Computed values

crystal; symmetry; case; method; result; lab value
Pd4SiGe3; Pm, #6; -; DFT-PBE; cell volume per atom 16.4 Å³ per atom; -
MnPtCoNi5; Pmmm, #47; -; SevenNet-0 (machine-learned potential); cell volume per atom 11.7 Å³ per atom; -
SrHg2; P6/mmm, #191; -; PET-MAD-S 1.6 (machine-learned potential); "elastic modulus C44 12.81 GPa; VRH Poisson's ratio 0.299; aggregate compressional wave velocity V_P 2.352 km s⁻¹; transverse sound velocity v_t of the polycrystalline aggregate 1.260 km s⁻¹; Debye temperature (elastic) 136.8 K"; -
BiTe; R-3m, #166; +2.25% isotropic strain within the (0001) plane; DFT-PBEsol; cell volume per atom 32.0 Å³ per atom; unstrained BiTe (P-3m1): volume 33.94 Å³/atom (diffraction)
CdZn5S4Se2; P3m1; -; MACE-MPA-0+D3(BJ) (machine-learned potential); "elastic modulus C44 20.96 GPa; VRH Poisson's ratio 0.337; aggregate compressional wave velocity V_P 4.693 km s⁻¹; transverse sound velocity v_t of the polycrystalline aggregate 2.328 km s⁻¹; Debye temperature (elastic) 279.9 K"; -
cubic Li3Bi; -; -; DFT-PBEsol; "mass per unit volume 5.202 g/cm^3; average nearest-neighbour interatomic distance 2.877 angstrom; unit-cell parameter a 6.645 angstrom; average Li-site bond length (8 nearest neighbors) 2.877 angstrom"; density 5.03 g/cm³ (X-ray density), a = 6.721 Å (cubic BiF3 type)
NiCo2S4; C2/m, #12; -; DFT (LDA); density of states within about 0.2 eV of the Fermi energy 0.628 states/eV per atom; -
AgCrSe2; R3m, #160; +0.5% isotropic strain within the (0001) plane; PBE0; highest spin magnetic moment among all atomic sites 3.030 μ_B; unstrained AgCrSe2 (layered R3m, ordered Ag): ordered moment 2.58 μB (for Cr, 1.5 K, neutron powder diffraction)